GGA-PBEsol predicts that AlCo2Hf (I4/mmm, no. 139) has a cell volume per atom of 13.3 Å³ per atom. DFT-LDA gives TiPtS2Se2 (P3m1) (-2% uniaxial strain along [1-100]) an electronic density of states near the Fermi level (within about 0.2 eV) of 0.208 states/eV per atom. SevenNet-0 (machine-learned potential) predicts that AlNiRuMn (F-43m, no. 216) (remark: without LO-TO splitting) has a maximum zone-center phonon frequency (no LO-TO splitting) of 284 cm⁻¹. GGA-PBEsol predicts that GaCuPdLa (R3m, no. 160) has a Debye characteristic temperature from elastic data of 231.4 K. GAM predicts that CuSn (P6/mmm, no. 191) has a cell volume per atom of 20.5 Å³ per atom. Experimentally, CuSn (P63/mmc) has a volume of 19.33 Å³/atom (diffraction). vdW-DF3-opt2 gives ZrTi3Ge2 (I4mm) an electronic density of states near the Fermi level (within about 0.2 eV) of 0.952 states/eV per atom. HSE gives Sn2CaSrTe4 (P2/m, no. 10) a cell volume per atom of 34.0 Å³ per atom. r²SCAN predicts that PbSnZnBeAs4 (I-4, no. 82) (remark: doubtful: the gap is so narrow that the bands may be crossed or inverted) has a calculated band gap of 0.09 eV. GGA-PBEsol gives MgK2H3F (Immm, no. 71) (+1% isotropic strain within the (001) plane) (remark: without LO-TO splitting) a maximum zone-center phonon frequency (no LO-TO splitting) of 1174 cm⁻¹. r²SCAN+rVV10 gives Hf3Te5Se (R3, no. 146) (remark: without LO-TO splitting) a maximum zone-center phonon frequency (no LO-TO splitting) of 193 cm⁻¹. HSE predicts that Pb2SnSTe2 (P-3m1) (remark: doubtful: it includes the strain energy of another functional's geometry) has a ΔEf of -0.41 eV per atom. SCAN+rVV10 gives CuPdRhTi (Pmmm, no. 47) a calculated band gap of 0.00 eV. HSE gives Ag3Cu3Pt2La4 (Fmm2, no. 42) (remark: doubtful: it relaxed to a cell whose proportions differ from the given one's by over 8%) a ΔEf of -0.52 eV per atom. TM predicts that SnInAg10 (C2/m, no. 12) has an electronic density of states near the Fermi level (within about 0.4 eV) of 0.280 states/eV per atom. HSE gives MgK2SiS4 (I-42m, no. 121) (remark: without LO-TO splitting) a maximum zone-center phonon frequency (no LO-TO splitting) of 523 cm⁻¹. GGA-PBEsol gives GaAl2CaSi (I4mm, no. 107) an electronic density of states near the Fermi level (within about 0.2 eV) of 0.447 states/eV per atom.